{"formula": "ZrBeC", "sg": "P6̄m2, hexagonal", "xc": "PBEsol", "ρ_calc [g/cc]": 6.10, "DOS at EF [per eV per atom]": 0.06}
{"formula": "CsWCl₆", "sg": "C2/c, monoclinic", "xc": "r2SCAN+U+rVV10", "remark": "the magnetic order is undecided", "magnetic moment [μ_B/atom]": 0.0}
{"formula": "YbCoC2", "sg": "Amm2", "xc": "r2SCAN", "ρ_calc [g/cc]": 9.09, "energy relative to the most stable decomposition products [meV/atom]": -49, "cohesive energy (E_coh) [eV atom⁻¹]": 5.77, "DOS at EF [per eV per atom]": 0.44}
{"formula": "Au₄I₃Cl", "sg": "Cmm2, orthorhombic", "xc": "r2SCAN+rVV10", "static k value": 7}
{"formula": "KPO2F2", "sg": "Pnma", "xc": "PBE0", "magnetic moment [μ_B/atom]": 0.0}
{"formula": "Ba4Fe2S4I5", "sg": "I4/m", "xc": "PBE", "atomic volume [A^3/atom]": 33, "experiment": "volume 32.34 Å³/atom (153 K, diffraction)"}
{"formula": "CrB-type YSi", "xc": "PBE", "atomic volume [A^3/atom]": 22}
{"formula": "ScSn2NbO6", "sg": "R3m", "xc": "r2SCAN+rVV10", "ρ_calc [g/cc]": 5.72, "energy relative to the most stable decomposition products [meV/atom]": 125, "cohesive energy (E_coh) [eV atom⁻¹]": 6.01}